With PET-OMat-S (machine-learned potential), we obtain for Ga2PSb5Sn2Zn2 (space group C2, #5) (remark: without LO-TO splitting) a highest-frequency Γ mode without LO–TO splitting of 276 cm^-1.

Calculations on Rb2Ra2O3 (space group C2/m) with r2SCANh yield a mean atomic volume of 27.1 Å³/atom.

With rev-vdW-DF2, we obtain for hexagonal close-packed elemental ruthenium a mean atomic volume of 13.8 Å³/atom. Measurements on it find a volume of 13.57 Å³/atom (diffraction).

Calculations on MoVZr2 (space group R-3m, #166) with r2SCAN yield an incompressibility of 131 GPa.